Q: What does PBE0 give for double perovskite Cs2AgInBr6 (Fm-3m) (at 1.5 GPa)?
A: The theoretical band gap Eg is 1.8 eV.
Measurements on Cs2AgInBr6 (Fm-3m) at ambient pressure find an optical gap of 2.36 eV (powder, diffuse reflectance).

Q: What does PBEsol0 give for Hg4Se3S (P-43m, no. 215)?
A: The theoretical band gap Eg is 0.6 eV.

Task: estimate the vdW-DF-cx result for FeLiS2 (C2/m, no. 12) (remark: not the ground state).
Answer: theoretical band gap Eg 0.0 eV

Task: estimate the GGA-PBEsol result for ZnCd4Se5 (I-4m2, no. 119) (+1.6% uniaxial strain along [001], other dimensions held).
Answer: theoretical band gap Eg 0.5 eV